magnesium tantalate (Pbcn) | hybrid DFT (HSE06) | computed E_g^dir: 5.94 eV | computed electronic band gap E_g with SOC included: 5.82 eV | ρ: 7.83 g/cm^3 | energy relative to competing phases: -39 meV atom⁻¹ [experiment: MgTa2O6 (P42/mnm): optical gap = 4.28 eV (at an unstated temperature, from the absorption edge in transmission, on a single crystal)]
K4MnO4 (P-1) | hybrid DFT (HSE06) | computed E_g^dir: 2.67 eV
CaIrF6 (R-3) | hybrid DFT (HSE06) | computed E_g^dir: 2.20 eV
Cu2CdSiSe4 (I-42m) | hybrid DFT (HSE06) | computed E_g^dir: 1.52 eV | computed electronic band gap E_g with SOC included: 1.44 eV
Zn2GeS4 (I-42m) | B3LYP | computed E_g^dir: 3.58 eV | computed electronic band gap E_g with SOC included: 3.57 eV | ρ: 3.46 g/cm^3 | energy relative to competing phases: 21 meV atom⁻¹
SrSmGa3O7 (Cmm2) | hybrid DFT (HSE06) (remark: 4f levels left out) | computed E_g^dir: 4.98 eV
Ti(SeO3)2 (P21/c) | hybrid DFT (HSE06) | computed E_g^dir: 4.38 eV
FeIrBr6 (P-31c) | hybrid DFT (HSE06) | computed E_g^dir: 1.96 eV
BaSm2O4 (Pnma) | r2SCANh (remark: 4f levels left out) | computed E_g^dir: 4.47 eV
Tl2HgSnTe4 (I-42m) | hybrid DFT (HSE06) | computed E_g^dir: 1.01 eV
Mg2HgSe3 (Cmc21) | hybrid DFT (HSE06) | computed E_g^dir: 2.30 eV | computed electronic band gap E_g with SOC included: 2.18 eV
DyPaO4 (I41/amd) | hybrid DFT (HSE06) (remark: 4f levels left out) | computed E_g^dir: 4.68 eV
BiRuTe (P21/c) | hybrid DFT (HSE06) | computed E_g^dir: 1.02 eV
PbMn2O6 (P-31m) | hybrid DFT (HSE06) | computed E_g^dir: 2.23 eV
GaV3O8 (Cm) | r2SCAN+U | computed E_g^dir: 0.76 eV | computed electronic band gap E_g with SOC included: 0.66 eV
CsGaS2-mC16 | hybrid DFT (HSE06) | computed E_g^dir: 4.31 eV | computed electronic band gap E_g with SOC included: 4.30 eV
alpha-BeH2 (Ibam) | hybrid DFT (HSE06) | computed E_g^dir: 6.72 eV
AgScTe2 (P-421m) | hybrid DFT (HSE06) | computed E_g^dir: 1.06 eV
hafnium germanate (I41/a) | hybrid DFT (HSE06) | computed E_g^dir: 6.40 eV | computed electronic band gap E_g with SOC included: 6.24 eV
Cu2BeGeTe4 (I-4) | hybrid DFT (HSE06) | computed E_g^dir: 0.99 eV
AgZnGaS3 (I-42d) | hybrid DFT (HSE06) | computed E_g^dir: 2.34 eV | computed electronic band gap E_g with SOC included: 2.33 eV | ρ: 4.45 g/cm^3 | energy relative to competing phases: 16 meV atom⁻¹
Cu2MgSnSe4 (I-42m) | hybrid DFT (HSE06) | computed E_g^dir: 0.96 eV
Hf2TiO6 (Pbcn) | r2SCANh | computed E_g^dir: 4.82 eV | computed electronic band gap E_g with SOC included: 4.80 eV | ρ: 8.13 g/cm^3 | energy relative to competing phases: 22 meV atom⁻¹
Sr14Sn3As12 (R3) | hybrid DFT (HSE06) | computed E_g^dir: 1.51 eV | computed electronic band gap E_g with SOC included: 1.46 eV
Al5O6(BO3) (Cmc21) | hybrid DFT (HSE06) | computed E_g^dir: 6.84 eV | ρ: 2.94 g/cm^3 | energy relative to competing phases: -12 meV atom⁻¹ [experiment: density = 2.92 g/cm³ (ceramic, 99% dense)]
monoclinic aluminum niobate | r2SCANh | computed E_g^dir: 5.19 eV | computed electronic band gap E_g with SOC included: 4.95 eV | ρ: 4.36 g/cm^3 | energy relative to competing phases: -28 meV atom⁻¹
Cr4GeS8 (F-43m) | DFT (r2SCAN) | computed E_g^dir: 0.52 eV
InAlSeS2 (Cmc21) | hybrid DFT (HSE06) | computed E_g^dir: 2.67 eV | computed electronic band gap E_g with SOC included: 2.54 eV
CuMg2AlSe4 (I-42m) | DFT (r2SCAN) | computed E_g^dir: 1.94 eV
HgZn2Te3 (Cc) | hybrid DFT (HSE06) | computed E_g^dir: 1.33 eV | ρ: 6.39 g/cm^3 | energy relative to competing phases: 5 meV atom⁻¹
In2Te2S (Cc) | hybrid DFT (HSE06) | computed E_g^dir: 2.01 eV
YPSe4 (P-1) | hybrid DFT (HSE06) | computed E_g^dir: 1.84 eV